DFT results

| compound | space group | case | experiment | theory | remark | result |
|---|---|---|---|---|---|---|
| orthorhombic ordered GeS₀.₅Se₀.₅ | Pmn2₁ | -1% uniaxial deformation along [100] | unstrained GeS0.5Se0.5 (alloy, Pnma): smallest direct gap 1.38 eV (polarised absorption and photoreflectance) | HSE06@PBE | - | calculated minimum direct band gap 1.680 eV |
| tetragonal ZnLaSb₂ | P4/nmm | - | - | LDA | - | density of states within about 0.2 eV of the Fermi energy 0.407 states/eV per atom |
| orthorhombic ordered Hg₀.₅Cd₀.₅Se₀.₅Te₀.₅ | Pmm2 | - | - | PBE+D3 | without LO-TO splitting | highest phonon wavenumber at q = 0 (without LO–TO splitting) 173 cm^-1 |
| orthorhombic AlGa₂As₃ | Imm2 | ε_biax = -0.75% in the (001) plane | - | PET-OMAD-S (machine-learned potential) | - | atomic volume 22.6 Å³ per atom |
| orthorhombic AlB₇N₈ | Pmm2 | - | - | HSE06@PBE | - | calculated band gap Eg 3.72 eV |
| trigonal LaYO₃ (lanthanum yttrium oxide) | P3̄m1 | ε_biax = +0.8% in the (0001) plane | - | r2SCAN+D3(BJ) | - | electron effective mass m* 1.02 m0 |
| SnGe3Se3Te | Pm | - | - | GLLB-SC | - | electron effective mass m* 0.30 m0 |
| CdS (cadmium sulfide) | - | 2D slab | - | LDA | - | calculated minimum direct band gap 2.049 eV |
| rhombohedral WSTe | R3m | - | - | optB88-vdW | - | atomic volume 22.1 Å³ per atom |
| SrCdSn2 | Amm2 | - | - | PBEsol | - | atomic volume 29.5 Å³ per atom |
| AlN (aluminum nitride) | - | in the GaN lattice | unstrained AlN (P63mc): shear modulus 130.8 GPa, Young's modulus 345 GPa (bulk value), C11 410 GPa, C12 149 GPa, C13 100 GPa; unstrained AlN (hexagonal, P63mc): C33 395 GPa (single crystal, 298 K) | PET-MAD-S 1.6 (machine-learned potential) | - | modulus of rigidity (Hill average) 120.6 GPa; isotropic Young's modulus in the Voigt–Reuss–Hill (VRH) scheme 282.8 GPa; elastic stiffness c11 324.2 GPa; elastic stiffness c12 71.23 GPa; elastic stiffness c13 48.57 GPa; elastic stiffness c33 310.0 GPa |
| Tl₄O₃ | - | 2D slab, strained +2% along both in-plane axes | - | PET-MAD-S 1.6 (machine-learned potential) | - | E(ε) − E(0) 2.362 meV atom⁻¹; avg. in-plane σ2D (tension > 0) 0.916 N/m |